Simulation summary

DFT-r2SCAN predicts that Co4Ni5Zn (Cmmm) has a maximum magnetic moment on an individual atom of 2.00 Bohr magnetons, a spontaneous magnetization of 1.10 T, a magnitude of the spin polarisation P at the Fermi energy of 53 % and a lowest energy among non-FM spin configurations, referenced to FM of 14.3 meV per magnetic atom.
DFT-r2SCAN predicts that CsCo43Ni2 (P-31m) (remark: the magnetic order is undecided) has a maximum magnetic moment on an individual atom of 2.04 Bohr magnetons, a spontaneous magnetization of 1.68 T, a magnitude of the spin polarisation P at the Fermi energy of 63 % and a lowest energy among non-FM spin configurations, referenced to FM of 0.0 meV per magnetic atom.
DFT-r2SCAN predicts that BaFe3CuAs3 (Pccm) has a maximum magnetic moment on an individual atom of 3.08 Bohr magnetons, a spontaneous magnetization of 0.00 T, a magnitude of the spin polarisation P at the Fermi energy of 0.00 % and a lowest energy among non-FM spin configurations, referenced to FM of -94 meV per magnetic atom.
DFT-r2SCAN gives Nd2Ir2O7 (neodymium iridate) (P2_1) (remark: 4f moments left out; the magnetic order is undecided) a maximum magnetic moment on an individual atom of 0.57 Bohr magnetons, a spontaneous magnetization of 0.17 T, a magnitude of the spin polarisation P at the Fermi energy of 95 % and a lowest energy among non-FM spin configurations, referenced to FM of 1 meV per magnetic atom. Experimentally, Nd2Ir2O7 (pyrochlore, Fd-3m) has an ordered moment of 2.4 μB (powder, for Nd, neutron scattering).
DFT-r2SCAN gives FeCo5Ge3 (P63/mcm) a maximum magnetic moment on an individual atom of 2.84 Bohr magnetons, a spontaneous magnetization of 0.50 T, a magnitude of the spin polarisation P at the Fermi energy of 36 % and a lowest energy among non-FM spin configurations, referenced to FM of -21 meV per magnetic atom.
r²SCAN+rVV10 predicts that GdHg11PSe4S7 (Pc) (remark: the magnetic order is undecided) has a maximum magnetic moment on an individual atom of 6.97 Bohr magnetons, a spontaneous magnetization of 0.00 T and a lowest energy among non-FM spin configurations, referenced to FM of 0.0 meV per magnetic atom.
BEEF-vdW predicts that Gd2O3 (gadolinium oxide) (P2_1/m) has a maximum magnetic moment on an individual atom of 6.84 Bohr magnetons, a spontaneous magnetization of 0.00 T and a lowest energy among non-FM spin configurations, referenced to FM of -5 meV per magnetic atom.
DFT-r2SCAN predicts that Cs3Ti5O11 (P2_1/m) (remark: the magnetic order is undecided) has a maximum magnetic moment on an individual atom of 0.22 Bohr magnetons, a spontaneous magnetization of 0.02 T, a magnitude of the spin polarisation P at the Fermi energy of 66 % and a lowest energy among non-FM spin configurations, referenced to FM of -4 meV per magnetic atom.
DFT-r2SCAN gives MgZrCo4 (F-43m) a maximum magnetic moment on an individual atom of 1.64 Bohr magnetons, a spontaneous magnetization of 0.76 T, a magnitude of the spin polarisation P at the Fermi energy of 56 % and a lowest energy among non-FM spin configurations, referenced to FM of 53 meV per magnetic atom.
r²SCAN+rVV10 predicts that TiNb12Se25 (Pm) (remark: the magnetic order is undecided) has a maximum magnetic moment on an individual atom of 0.68 Bohr magnetons, a spontaneous magnetization of 0.09 T, a magnitude of the spin polarisation P at the Fermi energy of 33 % and a lowest energy among non-FM spin configurations, referenced to FM of -1 meV per magnetic atom.
DFT-r2SCAN gives NaLa2CoO6 (P2_1/c) a maximum magnetic moment on an individual atom of 1.43 Bohr magnetons.
DFT-r2SCAN predicts that Ta3Co20B6 (Fm-3m) has a maximum magnetic moment on an individual atom of 1.44 Bohr magnetons, a spontaneous magnetization of 0.92 T, a magnitude of the spin polarisation P at the Fermi energy of 65 % and a lowest energy among non-FM spin configurations, referenced to FM of 28 meV per magnetic atom.
DFT-r2SCAN predicts that Zr4Mn3Fe3Ni2 (Amm2) has a maximum magnetic moment on an individual atom of 3.29 Bohr magnetons, a spontaneous magnetization of 0.82 T, a magnitude of the spin polarisation P at the Fermi energy of 19 % and a lowest energy among non-FM spin configurations, referenced to FM of 41 meV per magnetic atom.
r²SCAN+U+rVV10 gives AlV2F12 (P21) (remark: the magnetic order is undecided) a maximum magnetic moment on an individual atom of 0.41 Bohr magnetons, a spontaneous magnetization of 0.07 T, a magnitude of the spin polarisation P at the Fermi energy of 100 % and a lowest energy among non-FM spin configurations, referenced to FM of 0.0 meV per magnetic atom.
r²SCANh gives Sr2AgGe3(PO4)6 (P1) (remark: the magnetic order is undecided) a maximum magnetic moment on an individual atom of 0.48 Bohr magnetons, a spontaneous magnetization of 0.00 T and a lowest energy among non-FM spin configurations, referenced to FM of -1 meV per magnetic atom.
DFT-r2SCAN gives ZrFeSb (F-43m) a maximum magnetic moment on an individual atom of 1.67 Bohr magnetons, a spontaneous magnetization of 0.20 T, a magnitude of the spin polarisation P at the Fermi energy of 99 % and a lowest energy among non-FM spin configurations, referenced to FM of 13 meV per magnetic atom.
r²SCAN+U predicts that NiGe(BO3)2 (R-3) (remark: the magnetic order is undecided) has a maximum magnetic moment on an individual atom of 1.74 Bohr magnetons, a spontaneous magnetization of 0.27 T and a lowest energy among non-FM spin configurations, referenced to FM of 0.0 meV per magnetic atom.
DFT-r2SCAN predicts that HoBeSi (P4/nmm) (remark: 4f moments left out) has a maximum magnetic moment on an individual atom of 0.18 Bohr magnetons, a spontaneous magnetization of 0.13 T and a magnitude of the spin polarisation P at the Fermi energy of 48 %.
DFT-HSE06 gives NbMnSi (P-62m) (remark: the magnetic order is undecided) a maximum magnetic moment on an individual atom of 3.67 Bohr magnetons, a spontaneous magnetization of 0.85 T and a lowest energy among non-FM spin configurations, referenced to FM of 34 meV per magnetic atom.
DFT-r2SCAN gives Mn3N4 (Pnma) a maximum magnetic moment on an individual atom of 2.59 Bohr magnetons, a spontaneous magnetization of 0.00 T, a magnitude of the spin polarisation P at the Fermi energy of 0.00 % and a lowest energy among non-FM spin configurations, referenced to FM of -94 meV per magnetic atom.
DFT-r2SCAN predicts that La4CuAl3O12 (P2_1/c) has a maximum magnetic moment on an individual atom of 0.82 Bohr magnetons, a spontaneous magnetization of 0.00 T and a lowest energy among non-FM spin configurations, referenced to FM of -167 meV per magnetic atom.
r²SCAN+rVV10 predicts that CuMg8Hg6MoTe16 (Cm) (remark: the magnetic order is undecided) has a maximum magnetic moment on an individual atom of 2.16 Bohr magnetons, a spontaneous magnetization of 0.03 T, a magnitude of the spin polarisation P at the Fermi energy of 100 % and a lowest energy among non-FM spin configurations, referenced to FM of 2 meV per magnetic atom.
DFT-r2SCAN gives FeTiN2 (R3m) a maximum magnetic moment on an individual atom of 3.50 Bohr magnetons, a spontaneous magnetization of 0.00 T, a magnitude of the spin polarisation P at the Fermi energy of 0.00 % and a lowest energy among non-FM spin configurations, referenced to FM of -17 meV per magnetic atom.
r²SCAN+U gives MnV2O7 (Pa-3) a maximum magnetic moment on an individual atom of 2.46 Bohr magnetons, a spontaneous magnetization of 0.00 T and a lowest energy among non-FM spin configurations, referenced to FM of -10 meV per magnetic atom.
PBE0 predicts that CeZr6Sn16TcO48 (C2/m) (remark: the magnetic order is undecided) has a maximum magnetic moment on an individual atom of 1.89 Bohr magnetons and a spontaneous magnetization of 0.04 T.
revTPSS gives CuAl2-type diiron boride a maximum magnetic moment on an individual atom of 1.95 Bohr magnetons, a spontaneous magnetization of 1.69 T, a magnitude of the spin polarisation P at the Fermi energy of 18 % and a lowest energy among non-FM spin configurations, referenced to FM of 97 meV per magnetic atom. Experiment gives it an ordered moment of 1.9 μB (tetragonal CuAl2-type, for Fe) and a saturation magnetisation of 1.51 T (293 K).
r²SCAN+rVV10 gives LiVO2 (Cm) (remark: the magnetic order is undecided) a maximum magnetic moment on an individual atom of 0.71 Bohr magnetons and a spontaneous magnetization of 0.00 T.
r²SCAN+rVV10 gives GdO (P63/mmc) a maximum magnetic moment on an individual atom of 7.08 Bohr magnetons, a spontaneous magnetization of 0.00 T, a magnitude of the spin polarisation P at the Fermi energy of 0.00 % and a lowest energy among non-FM spin configurations, referenced to FM of -216 meV per magnetic atom.
DFT-r2SCAN predicts that Ag5Al6O12 (P-62m) (remark: the magnetic order is undecided) has a maximum magnetic moment on an individual atom of 0.07 Bohr magnetons, a spontaneous magnetization of 0.02 T, a magnitude of the spin polarisation P at the Fermi energy of 50 % and a lowest energy among non-FM spin configurations, referenced to FM of 3 meV per magnetic atom.
DFT-r2SCAN predicts that LaNd2Ir (Pnma) (remark: 4f moments left out) has a maximum magnetic moment on an individual atom of 0.05 Bohr magnetons, a spontaneous magnetization of 0.05 T and a magnitude of the spin polarisation P at the Fermi energy of 9 %.
DFT-r2SCAN gives Hf18Sn5OsO48 (C2) (remark: the magnetic order is undecided) a maximum magnetic moment on an individual atom of 1.00 Bohr magnetons, a spontaneous magnetization of 0.03 T and a lowest energy among non-FM spin configurations, referenced to FM of 0.0 meV per magnetic atom.
r²SCAN+U predicts that Li3NiFeSc3O8 (C2) has a maximum magnetic moment on an individual atom of 3.43 Bohr magnetons, a spontaneous magnetization of 0.00 T and a lowest energy among non-FM spin configurations, referenced to FM of -33 meV per magnetic atom.